r2SCAN+rVV10 gives the strontium calcium arsenide Sr2CaAs2 (space group No. 72) a pressure derivative of the band gap of 62.8 meV/GPa, a calculated bandgap volume deformation potential αV of -2.39 eV, a calculated direct band gap deformation potential ∂Eg,dir/∂ln V of 2.29 eV and a bulk modulus −V(∂P/∂V) of 38.1 GPa.

r2SCAN meta-GGA gives magnesium pyrovanadate (space group No. 12) a pressure derivative of the band gap of 3.1 meV/GPa, a calculated bandgap volume deformation potential αV of -0.34 eV and a bulk modulus −V(∂P/∂V) of 111 GPa.

r2SCAN+U predicts that normal spinel ZFO has a pressure derivative of the band gap of -9.3 meV/GPa, a calculated bandgap volume deformation potential αV of 1.72 eV, a calculated direct band gap deformation potential ∂Eg,dir/∂ln V of 1.75 eV, a slope of ln(magnetic moment) vs. ln(volume) of 0.05 and a bulk modulus −V(∂P/∂V) of 185 GPa. Measurements on it find a bulk modulus of 174 GPa (powder, synchrotron X-ray diffraction in He or Ne).

r2SCAN meta-GGA gives ilmenite-type zinc metagermanate (space group No. 148) a pressure derivative of the band gap of 41.9 meV/GPa, a calculated bandgap volume deformation potential αV of -8.00 eV, a calculated direct band gap deformation potential ∂Eg,dir/∂ln V of -8.10 eV and a bulk modulus −V(∂P/∂V) of 191 GPa.